HSE06@PBE run on alpha-AlH3 finished: calculated Eg = 3.65 eV [experimental value: optical gap 3.72 eV (powder, UV-vis diffuse reflectance absorption edge)]
PBE run on MoNbSi (P3m1), in the TaNbSi lattice finished: calculated Eg = 0.00 eV
GW (G₀W₀@PBEsol) run on rock-salt MgO, ε_biax = -1% in the (110) plane finished: calculated Eg = 7.36 eV [experimental value: unstrained MgO (Fm-3m): band gap 7.7 eV (approximate)]
GW (G₀W₀@PBE) run on zinc-blende AlAs, 2 GPa finished: calculated Eg = 1.98 eV [experimental value: AlAs (cubic, F-43m) at ambient pressure: band gap 2.16 eV (indirect)]
WC run on NaCl-type LiBr finished: calculated Eg = 4.96 eV [experimental value: band gap 7.6 eV (rock salt, mostly low-temperature values)]
PBE+D3 run on 2H-SnS2 (P-3m1), ε_biax = -0.5% in the (0001) plane finished: calculated Eg = 1.42 eV [experimental value: unstrained SnS2 (hexagonal, P-3m1): band gap 2.3 eV]
HSE06@PBE run on stishovite (SiO2) (P4_2/mnm) finished: calculated Eg = 7.53 eV [experimental value: optical gap 8.75 eV (single crystal, 290 K, optical absorption threshold)]
PBEsol run on Li3Sb (Fm-3m) finished: calculated Eg = 0.72 eV [experimental value: band gap 1.25 eV (β)]